{"formula": "PmTa25C26", "sg": "R-3", "xc": "r²SCAN", "density [g/cm³]": 14.07, "total DOS at the Fermi energy [per eV per atom]": 0.308}
{"formula": "Zr2Ir6B", "sg": "Fm-3m", "xc": "r²SCAN", "calculated band gap E_g [eV]": 0.00}
{"formula": "CsRh3O6", "sg": "Cmcm", "xc": "r²SCAN", "density [g/cm³]": 5.28, "decomposition energy (negative if stable) [meV per atom]": 28, "cohesive energy [eV/atom]": 4.50, "total DOS at the Fermi energy [per eV per atom]": 0.75}
{"formula": "Si5O2N2", "sg": "P21", "case": "(10-1) slab", "xc": "r²SCAN", "E_surf [J/m²]": 1.36}
{"formula": "Zr6CuAu2", "sg": "P-62m", "case": "(0001) slab", "xc": "r²SCAN", "E_surf [J/m²]": 1.55}
{"formula": "La2Ir5Ga2", "sg": "R-3m", "case": "(10-17) slab", "xc": "r²SCAN", "E_surf [J/m²]": 1.64}
{"formula": "Pd2CuB", "sg": "Cmcm", "case": "(111) surface", "xc": "r²SCAN", "E_surf [J/m²]": 1.52}
{"formula": "fluorite-type magnesium fluoride", "sg": "Fm-3m", "expt.": "MgF2 (rutile, P42/mnm): bulk modulus 99.57 GPa (polycrystal, 298 K, isothermal, ultrasonic pulse)", "xc": "r²SCAN", "incompressibility [GPa]": 120}
{"formula": "MgBe2(PO4)2", "sg": "R3", "xc": "HSE06", "calculated band gap E_g [eV]": 7.53}
{"formula": "sodium yttrium orthosilicate", "sg": "Pnma", "case": "ion: Cu, by: interstitial, directions: 1", "xc": "HSE06 (on a learned potential's structures, which DFT didn't relax again where its forces were small, with any size correction from that potential's own relaxations, and in HSE06's lattice)", "copper interstitial migration energy along the most favorable pathway (HSE06) [eV]": 0.66}
{"formula": "ThNi3", "sg": "Immm", "case": "(001) slab", "xc": "r2SCAN+rVV10", "WF [eV]": 2.42}
{"formula": "BiAsO3", "sg": "Pna21", "xc": "r²SCAN", "formation energy from the elements [eV/atom]": -1.30}
{"formula": "TlCu2SiSe4", "sg": "I-42m", "xc": "r2SCAN+rVV10", "⟨γ⟩_Wulff [J/m²]": 0.31, "Wulff shape flatness": 1, "elongation of the equilibrium morphology": 1.01, "equilibrium morphology sphericity": 0.89, "formation energy at a particle size of 5 nm [eV/atom]": -0.277}
{"formula": "BaGa2Si2Se8", "sg": "P422", "xc": "r2SCAN+rVV10", "volume per atom [Å³/atom]": 28.9}
{"formula": "WPt3", "sg": "C2/m", "xc": "r²SCAN", "volume per atom [Å³/atom]": 15.2}
{"formula": "Cr8Ni3Al", "sg": "C2/m", "xc": "r²SCAN", "calculated band gap E_g [eV]": 0.00}
{"formula": "In4SnBi4", "sg": "I4/m", "case": "(110) slab", "xc": "r2SCAN+rVV10", "E_surf [J/m²]": 0.29}
{"formula": "Mg4V2O9", "sg": "P-3c1", "xc": "DD-r2SCANH", "calculated band gap E_g [eV]": 4.24}
{"formula": "orthorhombic ruthenium sesquisilicide", "expt.": "density 6.95 g/cm³ (orthorhombic, Ru2Si3 type)", "xc": "r2SCAN+rVV10", "density [g/cm³]": 6.97, "decomposition energy (negative if stable) [meV per atom]": -19, "cohesive energy [eV/atom]": 6.20}
{"formula": "NaLiMgSiTe4", "sg": "P21/c", "xc": "HSE06", "formation energy from the elements [eV/atom]": -0.73}
{"formula": "PdCd15Ge8Si8P32", "sg": "I-4", "case": "(103) slab", "xc": "r²SCAN", "remark": "may be polar", "E_surf [J/m²]": 0.85}
{"formula": "alpha-platinum dioxide", "sg": "P-3m1", "xc": "HSE06", "calculated smallest direct band-gap energy E_g,dir [eV]": 3.62}
{"formula": "zirconium diphosphide", "sg": "I4/mcm", "expt.": "ZrP2 (Pnma): volume 16.69 Å³/atom (diffraction)", "xc": "r²SCAN", "volume per atom [Å³/atom]": 17.5}
{"formula": "Ga4GeAs3", "sg": "P-43m", "case": "(110) slab", "xc": "r²SCAN", "E_surf [J/m²]": 0.69}